Calculated properties

Mg3As2 (#224) was studied in DFT-r2SCAN, where its lattice parameter a equals 6.156 Å, its ρ equals 3.171 g/cm^3 and its mean nearest-neighbour distance equals 2.666 Å. Experimentally, it has a = 6.1 Å (diffraction). Experimentally, Mg3As2 (phase not stated) has a density of 3.148 g/cm³ (298 K).

Within GFN1-xTB (tight binding), a sheet of TiS2 is found to have a calculated bandgap energy of 0.5 eV.

Sc4InN5 (#166) was studied in DFT-PBE, where its lattice parameter a equals 3.226 Å, its unit-cell edge length c equals 39.21 Å, its ρ equals 5.142 g/cm^3 and its mean nearest-neighbour distance equals 2.264 Å.

Ga4AlN5 (#160) was studied in PET-MAD-S 1.6 (machine-learned potential), where its atomic volume equals 11 A^3/atom.